Calculations on C12H8Br2AuN4 [P-1] (at 10 GPa) with HSE06+D3(BJ) yield a computed energy band gap of 0.0 eV.
With DFT-PBEsol, we obtain for ScInGaAlAs$_{4}$ [No. 6] (pressure: 1 GPa) a computed energy band gap of 0.6 eV.
Calculations on Ag$_{2}$CdSiS$_{2}$Se$_{2}$ [No. 5] (-1.6% (001) biaxial strain) with DFT-HSE06 yield a computed energy band gap of 1.8 eV.
Calculations on La2InO2 [I4/mmm] (-1.6% biaxial strain in the (001) plane) with HSEsol yield a computed energy band gap of 0.0 eV.
With DFT-HSE06, we obtain for In2Ga2P3As [Pm] a computed energy band gap of 0.9 eV.
Calculations on an atomically thin sheet of GeGa$_{2}$Se$_{4}$ with HSE12s yield a computed energy band gap of 0.0 eV.
With DFT-HSE06, we obtain for YPt$_{2}$Pb [No. 194] a computed energy band gap of 0.0 eV.
With DFT (LDA), we obtain for C2N2S2Se [Pnma] (at 1 GPa) a computed energy band gap of 1.8 eV.
Calculations on ScGe$_{2}$SbTe$_{5}$ [No. 156] with GW (G0W0 from HSE06) yield a computed energy band gap of 0.7 eV.
With DFT-HSE06, we obtain for ordered Ge$_{0.5}$Sn$_{0.5}$Te$_{2}$ [No. 36] a computed energy band gap of 0.0 eV.
Calculations on MoO$_{3}$-II [No. 11] (-1% (001) biaxial strain) with DFT-HSE06 yield a computed energy band gap of 3.0 eV. In experiments on unstrained MoO3 (orthorhombic alpha-MoO3, Pnma), the band gap is 3.2 eV.
Calculations on TiGe$_{2}$ [No. 139] with DFT-r2SCAN yield a computed energy band gap of 0.0 eV. In the lab, TiGe2 (Fddd) shows a band gap of 0 eV (metallic, no gap).
Calculations on CuS2TaO7 [Cmcm] with GW (G0W0 from PBE) yield a computed energy band gap of 2.5 eV.
With DFT-HSE06, we obtain for Ag$_{2}$HgSiS$_{4}$ [No. 31] (-4.5% (001) biaxial strain, out-of-plane dimension fixed) a computed energy band gap of 1.9 eV.
Calculations on OsGa$_{2}$ [No. 70] with SOGGA11-X yield a computed energy band gap of 2.9 eV.
With rSCAN, we obtain for Mo2Ga2C [P63/mmc] (+1.6% uniaxial strain along [0001]) a computed energy band gap of 0.0 eV. In experiments on unstrained Mo2Ga2C (P63/mmc), the band gap is 0 eV (metallic, no gap).
Calculations on NbCo4Pt [F-43m] (-1.5% biaxial strain in the (001) plane) with DFT-HSE06 yield a computed energy band gap of 0.0 eV.
With DFT-HSE06, we obtain for Mn$_{3}$NiS$_{6}$ [No. 148] (remark: doubtful) a computed energy band gap of 0.0 eV.
Calculations on Zr$_{3}$TiCo$_{4}$Ge$_{4}$ [No. 6] with MS1 yield a computed energy band gap of 0.0 eV.
With vdW-DF2, we obtain for SO2 [Aea2] a computed energy band gap of 2.2 eV.
With DFT-PBEsol, we obtain for Mg$_{2}$SnSe$_{4}$ [No. 36] (remark: doubtful: the gap is so narrow that the bands may be crossed or inverted) a computed energy band gap of 0.0 eV.
Calculations on HgSnF$_{6}$ [No. 148] with GW (G0W0 from HSE06) yield a computed energy band gap of 6.4 eV.
Calculations on 3R-NbS$_{2}$ [No. 160] (under uniaxial strain of +3% in the [11-20] direction) with rev-vdW-DF2 yield a computed energy band gap of 0.0 eV. Experimentally, unstrained NbS2 (P63/mmc) has a band gap of 0 eV (a metal, no gap).
Calculations on W$_{3}$S$_{2}$Se$_{4}$ [No. 156] (under uniaxial strain of +1% in the [11-20] direction) with r²SCAN+D3(BJ) yield a computed energy band gap of 0.7 eV.
Calculations on Pd3Co4Ru [Cm] with DFT-HSE06 yield a computed energy band gap of 0.0 eV.
With DFT-HSE06, we obtain for In$_{2}$AlAs$_{2}$Sb [No. 164] a computed energy band gap of 0.0 eV.
With DFT-HSE06, we obtain for Mo$_{2}$Al$_{3}$ [No. 139] (-2.4% (001) biaxial strain) a computed energy band gap of 0.0 eV.
With DFT-r2SCAN, we obtain for Sn$_{5}$CdTe$_{6}$ [No. 12] ([010] axis strained by +3%, remaining dimensions unchanged) a computed energy band gap of 0.0 eV.
With DD-RSH-CAM, we obtain for C$_{2}$H$_{7}$ClN$_{4}$O$_{5}$ [No. 14] (pressure: 6 GPa) a computed energy band gap of 8.8 eV.
With HSEsol, we obtain for Rh$_{7}$Ag [No. 225] a computed energy band gap of 0.0 eV.
Calculations on Ti$_{12}$Cu$_{3}$Ni [No. 139] (under uniaxial strain of +2% in the [110] direction) with DFT-HSE06 yield a computed energy band gap of 0.0 eV.
With r²SCAN+D3(BJ), we obtain for CCl$_{3}$F$_{3}$Si [No. 12] (pressure: 2 GPa) a computed energy band gap of 6.7 eV.